Calculated properties

W4Mo (space group C2/m, monoclinic) was studied in PBEsol, where its electronic density of states near the Fermi level (within about 0.2 eV) equals 0.488 states/eV per atom.
Within PBE, the (010) surface plane of lautite (CuAsS) (5.7 Å film) is found to have an electron affinity of 3.99 eV.
The (110) surface plane of stishovite (SiO2) (space group P42/mnm, tetragonal) (15.0 Å film) was studied in r²SCAN, where its calculated lowest direct band-gap energy E_dir equals 4.405 eV. In experiments on bulk SiO2 (P42/mnm), the optical gap is 8.75 eV (single crystal, 290 K, optical absorption threshold).
Within PBE+D3(BJ), Ba2LaSbO6 (space group C2/m, monoclinic) is found to have a Debye temperature from elastic constants of 296.1 K.
MnSe (space group R-3m, rhombohedral) was studied in r²SCAN, where its largest single-site spin moment (m_max) equals 4.360 μB.
Within LDA, an InGaAlN3(100) slab (space group P21, monoclinic) (9.8 Å film) is found to have a calculated lowest direct band-gap energy E_dir of 1.398 eV.
Within PBEsol, a FeCoNi2(110) slab (space group Pmmm, orthorhombic) (8.0 Å film) is found to have an average nearest-neighbour interatomic distance of 2.407 Å, a separation of the film's two opposite outermost atomic planes of 6.023 Å and a shortest interatomic distance of 2.375 Å.
a CoZnOS(11-20) slab (space group P3m1, trigonal) (3.4 Å film) was studied in PBEsol, where its electron affinity equals 4.87 eV.
Within LDA (VWN), a 2D sheet of Bi4Se3Te3 (space group P2/m, monoclinic) (2 layers) is found to have a calculated VBM–CBM gap of 0.46 eV.
Neutral Ti_Nb in TiNbRu4Al2 (space group R-3m, rhombohedral) (32-atom cell, from the pure elements) was studied in rev-vdW-DF2 (remark: doubtful: it includes the strain energy of another functional's geometry), where its ΔE_f equals -0.44 eV.
Pd substituting for Ni (site 1 of 3) in Co2PtNi3Si6 (space group Pm) (8.33% Pd) was studied in LDA, where its electronic density of states near the Fermi level (within about 0.4 eV) equals 0.280 states/eV per atom.
a CoAl3(11-20) slab (space group R-3m, rhombohedral) (7.0 Å film) was studied in LDA, where its magnetic moment equals 0.18 μB per atom.
Within PBE, Ni_Cr in CuAlCr4S8 (space group I-4m2, tetragonal) (1 in 8) is found to have a largest single-site spin moment (m_max) of 2.652 μB.
A neutral Te vacancy (site 2 of 2) in WMo3Se6Te2 (space group P3m1) (36-atom cell) was studied in HSE06@PBE, where its calculated occupied-unoccupied gap equals 0.643 eV.
A 2D sheet of In2TeSe (space group Pmn21, orthorhombic) (1 layer) was studied in r2SCAN+D3(BJ), where its cleavage energy E_cl equals 0.24 J/m2.
The (110) surface plane of anatase (TiO2) (8.0 Å film) was studied in PBE (remark: doubtful: it includes the strain energy of another functional's geometry), where its E_surf equals 0.99 J/m2. Measurements on TiO2 (anatase, I41/amd) find a mean surface energy of 0.7 J/m².